Calculated properties

Formula  Symmetry  System  Method  Volume [Å³/atom]  observed
CSe2  P42/mnm  at 1.5 GPa  HSE06+D3  28  -
kaliochalcite (KH3Cu2S2O10)  -  -  SevenNet-0 (machine-learned potential)  11  -
InAg3Sb2  Cmcm, No. 63  -  PBEsol  23  -
Zr3Hf3Y4O18  Cm, No. 8  -  MS2  14  -
C16H11ClO  P1, No. 1  -  HSE06+D3  10  volume 10.22 Å³/atom (100 K, diffraction)
LaO2  Fm-3m, No. 225  -  r2SCAN  16  -
NiRuHfSi2  Cccm, No. 66  -  SevenNet-l3i5 (machine-learned potential)  15  -
Cd3ZnS2Te2  R3m  -1% biaxial strain in the (0001) plane  HSE06  28  -